At the DFT-PBE level, AlV4S8 [F-43m] shows a volume of 17.6 Å³ per atom.
According to r2SCAN+D3, orthorhombic Ba2SiO4 has a volume of 15.8 Å³ per atom. In the lab, Ba2SiO4 (Pnma) shows a volume of 15.84 Å³/atom (diffraction).
At the r2SCAN0 level, L12 Pd3Fe shows a total magnetic moment per atom of 1.16 μB/atom. In experiments on it, the saturation moment per atom is 1 μB (Cu3Au type, approximate value).
According to RPBE, rhombohedral NbLiO3 [R3c] has a compression modulus of 88 GPa. Measurements on it find a bulk modulus of 112 GPa.
At the HSE06+D3 level, kosmochlor (CrNaSi2O6) shows a calculated direct band gap of 5.09 eV.
At the revPBE level, Aurivillius-phase Nb2Bi2SrO9 [Cmc21] (remark: the highest of several in any direction) shows a long-wavelength LO phonon frequency ωLO of 831 1/cm.
At the r2SCAN0 level, half-Heusler TiCoSb [F-43m] shows a compression modulus of 72 GPa.
According to r2SCAN+rVV10, Cs2SO4 [Pnma] (remark: without LO-TO splitting) has a maximum zone-center phonon frequency (no LO-TO splitting) of 1136 1/cm.
At the r2SCAN+rVV10 level, type-a CuKF3 shows an E_f of -2.43 eV/atom.
According to r2SCAN0, rhombohedral Sb2Te3 [R-3m] (structure from r2SCAN with the rVV10 vdW correction) has a calculated direct band gap of 1.00 eV.
According to DFT-PBE, ZnCs2Ge3Te8 [P212121] has a calculated direct band gap of 0.49 eV. Experiment gives it a band gap of 1.07 eV (orthorhombic).
At the DFT-r2SCAN level, olivine-type Al2BeO4 (r2SCAN-D4 optimized structure) (remark: of the electrons alone, at long wavelengths) shows an optical index n of 1.73 and a double refraction of 0.00693. In the lab, it shows a refractive index of 1.748 (chrysoberyl, natural mineral) and a size of the birefringence of 0.009 (chrysoberyl, single crystal, at 589 nm).
At the BEEF-vdW, with its ensemble's spread level, CdI2-type VCl2 [P-3m1] shows an E_f of -1.38 eV/atom. Experiment gives it a formation enthalpy of -108 kcal/mol, or -1.561 eV/atom (298 K).
According to DFT-r2SCAN, WNa2O4 [Fd-3m] has an atomisation energy per atom of 5.41 eV/atom.
At the DFT-HSE06 level, AlBr3 [P21/c] (remark: it relaxed far from the starting structure) shows a unit cell dimension a of 7.666 Å, a lattice parameter b of 10.342 Å, a lattice parameter c of 9.363 Å and a beta of 95.95 deg.
At the DFT (LDA) level, cubic MnKCs2F6 shows a volume of 16.9 Å³ per atom.
According to DFT-HSE06, orthorhombic ZnSb [Pbca] has a calculated direct band gap of 0.95 eV.
At the DFT (LDA) level, stannite SnCoCu2S4 (remark: the same as without the splitting, since it is a metal in LDA) shows a highest Γ-point phonon frequency including LO-TO splitting of 361 1/cm.
According to optB88-vdW, rock-salt LiI has a compression modulus of 22 GPa. Experimentally, LiI (Fm-3m) has a bulk modulus of 19.16 GPa (NaCl structure, 298 K, from single-crystal elastic constants).
At the DFT-r2SCAN level, pyrochlore Zr2Nd2O7 (remark: the highest of several) shows a long-wavelength LO phonon frequency ωLO of 668 1/cm.
According to B3LYP, rock-salt FeO (cell and ions relaxed in r2SCAN+U) has a calculated direct band gap of 2.98 eV.
According to MACE-MPA-0 (a learned potential that was trained on PBE), at its own relaxed structure and not DFT's, C15 Al2Sc has an E_f of -0.49 eV/atom. Experimentally, it has a formation enthalpy of -141.6 kJ/mol (reaction calorimetry).
According to HSEsol, ilmenite TiNiO3 [R-3] has a volume of 9.8 Å³ per atom. Experimentally, it has a volume of 10.08 Å³/atom (diffraction).
At the BLYP level, hcp Ti shows a volume of 17.8 Å³ per atom. In experiments on it, the volume is 17.66 Å³/atom (diffraction).
At the DFT-r2SCAN level, CrCl2 [Pnnm] shows a calculated energy band gap of 1.53 eV.
According to DFT-PBEsol, VNdO4 [I41/amd] has a unit cell dimension a of 7.333 Å and a lattice parameter c of 6.387 Å. In experiments on it, a = 7.331, c = 6.436 Å (powder).
According to BLYP, PtMo [Pmma] has a unit cell dimension a of 4.564 Å, a lattice parameter b of 2.798 Å and a lattice parameter c of 5.056 Å. In experiments on PtMo (Pmma), a = 4.475, b = 2.729, c = 4.914 Å (on the paper's own axes).
According to DFT-HSE06, In3CuK2Se6 [C2/c] has an E_f of -0.90 eV/atom.
According to DFT-PBEsol, Re3B [Cmcm] (remark: from a calculation that gave no moduli) has an elastic constant C11 of 623 GPa, an elastic constant C12 of 284 GPa, an elastic constant C13 of 277 GPa, an elastic constant C33 of 593 GPa, an elastic constant C44 of -45.0 GPa and an elastic constant C66 of 246 GPa.
According to DFT-r2SCAN, post-perovskite IrCaO3 has a m_spin(Ir) of 0.41 Bohr magnetons.
At the r2SCAN+D4 level, helvite (Mn4Be3Si3O12S) shows a m_spin(Mn) of 4.03 Bohr magnetons.
According to evGW0, weissbergite (TlSbS2) (structure from r2SCAN with the rVV10 vdW correction) has a calculated energy band gap of 2.25 eV. In experiments on it, the band gap is 1.56 eV (300 K, indirect, reflectivity).